Calculated properties

| compound | symmetry | system | functional | remark | net magnetic moment μ [Bohr magnetons per atom] | observed |
|---|---|---|---|---|---|---|
| VMoF6 | R-3 | - | HSE06 hybrid DFT | - | 0.6 | - |
| TiCo5 | F-43m | - | optB86b-vdW | doubtful | 1.1 | - |
| CsGdO2 | P6_3/mmc | (0001)-plane biaxial strain: +4.5% | TM | - | 1.8 | - |
| Co3CuAl3 | R3m | - | DFT (PBEsol) | doubtful | 0.3 | - |
| BaLaMn2S5 | P4/mmm | (001)-plane biaxial strain: -0.75% | OFR2 | - | 1.0 | - |
| Co3Ni2 | P4/mmm | - | HSE06 hybrid DFT | - | 1.4 | Co0.6Ni0.4 (alloy, Fm-3m): saturation moment per atom = 1.33 μB |
| Al2IrCrO8 | Cmmm | - | MS-B86bl | - | 0.2 | - |
| PtNi | Pmmn | +2% uniaxial strain along [001], other dimensions held | DFT (PBEsol) | - | 0.5 | unstrained Ni0.5Pt0.5 (alloy, Fm-3m): saturation moment per atom = 0.22 μB (average moment per atom) |